According to GFN1-xTB (tight binding), a neutral B vacancy (site 4 of 4) in B6N5P (space group Pmm2) (48-atom cell) has a calculated widest gap near the Fermi level of 2.975 eV and a calculated gap between filled and empty levels of 0.000 eV.
According to r2SCAN, a sheet of TaMoReSe6 has a calculated widest gap near the Fermi level of 1.028 eV and a calculated gap between filled and empty levels of 1.028 eV.
According to HSE06, substitutional Sr on the In site in thortveitite-type In2Ge2O7 (space group C2/m) (substitution level 1/6) (remark: doubtful: the cell's symmetry or starting geometry may have kept it from a lower structure) has a calculated widest gap near the Fermi level of 2.360 eV, a calculated gap between filled and empty levels of 2.360 eV and a largest spin moment on one atom of 0.670 μB. Experimentally, undoped In2Ge2O7 (C2/m) has a band gap of 4.43 eV.
At the LDA level, a neutral Al vacancy (site 1 of 2) in ScAlN2 (space group P2/m) (48-atom cell) shows a calculated widest gap near the Fermi level of 0.852 eV and a calculated gap between filled and empty levels of 0.000 eV.
According to HSE06+D3(BJ), C substituting for In (site 2 of 2) in In2Te5 (space group P1) (1 in 8) has a calculated widest gap near the Fermi level of 0.396 eV and a calculated gap between filled and empty levels of 0.000 eV.
According to HSE06, Cd9Hg6TeSe14 (space group Cm) has a calculated widest gap near the Fermi level of 0.740 eV and a calculated gap between filled and empty levels of 0.740 eV.
At the PBEsol level, substitutional Se on the Te site in Na3TeH (space group P6_3/mmc) (substitution level 1/6) shows a calculated widest gap near the Fermi level of 2.499 eV and a calculated gap between filled and empty levels of 2.499 eV.
At the mBEEF level, Se substituting for Be in wurtzite BeO (space group P63mc) (1 in 36) shows a calculated widest gap near the Fermi level of 2.744 eV and a calculated gap between filled and empty levels of 2.220 eV. When undoped BeO (wurtzite, P63mc) is measured, the band gap is 10.59 eV.
According to HSE06, Sb substituting for Hg in CuHg2GaSe4 (space group I-42m) (1 in 8) has a calculated widest gap near the Fermi level of 0.630 eV and a calculated gap between filled and empty levels of 0.000 eV.
At the mBEEF level, substitutional Rb on the Ba site (10-fold site) in Ba4B2N4O (space group Cmce) (substitution level 1/16) shows a calculated widest gap near the Fermi level of 3.584 eV and a calculated gap between filled and empty levels of 0.000 eV.
According to DD-r2SCANH, alpha-cristobalite GeO2 has a calculated widest gap near the Fermi level of 7.658 eV and a calculated gap between filled and empty levels of 7.658 eV. Measurements on GeO2 (rutile, P42/mnm) find a band gap of 4.68 eV (10 K, optical absorption).
According to HSE06, substitutional Ta on the La site in zircon-type LaVO4 (substitution level 1/6) (remark: doubtful) has a calculated widest gap near the Fermi level of 2.327 eV. Experimentally, undoped LaVO4 (monoclinic monazite, P21/c) has a band gap of 3.5 eV (powder).
At the BEEF-vdW level, Cd8AlZn15S24 (space group P3m1) (remark: doubtful: the moment doesn't fit the electron count, so bands are partly filled on this k-mesh) shows a calculated widest gap near the Fermi level of 1.499 eV and a calculated gap between filled and empty levels of 0.000 eV.
At the HSE06 level, substitutional Sc on the Ge site in orthorhombic MgGeN2 (substitution level 1/8) shows a calculated widest gap near the Fermi level of 3.457 eV, a calculated gap between filled and empty levels of 0.373 eV, a net spin moment of the cell of 1 μB and a largest spin moment on one atom of 0.387 μB. Experiment gives MgGeN2 (Pna21) a band gap of 4.28 eV (film, optical transmittance).
At the PBEsol+D3(BJ) level, substitutional Mg on the Al site (site 4 of 6) in Al3As2Sb (space group Pm) (substitution level 1/12) shows a calculated widest gap near the Fermi level of 0.823 eV and a calculated gap between filled and empty levels of 0.000 eV.
According to TASK, neutral Te on the Se site in Cd5Se2Te3 (space group Imm2) (supercell of 30 atoms) has a calculated widest gap near the Fermi level of 1.798 eV and a calculated gap between filled and empty levels of 1.798 eV. When undoped CdSe0.4Te0.6 (alloy) is measured, the band gap is 1.32 eV (minimum of gap versus composition).
According to HSE06, Rb6Ag3Cr3SeCl17 (space group P1) (remark: doubtful) has a calculated widest gap near the Fermi level of 1.383 eV, a calculated gap between filled and empty levels of 1.383 eV and a largest spin moment on one atom of 3.011 μB.
At the HISS level, Br substituting for Cl in In4ClI3 (space group Cmmm) (1 in 4) shows a calculated widest gap near the Fermi level of 1.671 eV and a calculated gap between filled and empty levels of 1.671 eV.
According to LDA, a neutral native Cl interstitial in CsMnBiCl6 (space group P312) (supercell of 27 atoms) has a calculated widest gap near the Fermi level of 0.912 eV and a calculated gap between filled and empty levels of 0.174 eV.
At the HSE06 level, substitutional Fe on the Mn site in MnBi2S4 (space group I4_1/amd) (substitution level 1/4) (remark: doubtful) shows a calculated widest gap near the Fermi level of 1.312 eV.
According to r2SCAN, substitutional Ta on the vanadium site in Ag2VPO6 (space group C2/m) (substitution level 1/4) has a calculated widest gap near the Fermi level of 1.531 eV and a calculated gap between filled and empty levels of 1.531 eV.
At the HSE06 level, substitutional As on the Ti site in tetragonal SrTiO3 (space group I4/mcm) (substitution level 1/8) shows a calculated widest gap near the Fermi level of 3.425 eV and a calculated gap between filled and empty levels of 0.000 eV. In experiments on undoped SrTiO3 (perovskite, I4/mcm), the band gap is 3.22 eV (single crystal, 8 K, photoluminescence).
According to HISS, substitutional Cu on the Ta site in double perovskite Sr2AlTaO6 (with 25% copper) has a calculated widest gap near the Fermi level of 4.283 eV and a calculated gap between filled and empty levels of 1.770 eV.
According to r2SCAN+rVV10, substitutional Ga on the Ni site in gamma-Ni2SiO4 (substitution level 1/16) has a calculated widest gap near the Fermi level of 2.333 eV and a calculated gap between filled and empty levels of 0.000 eV.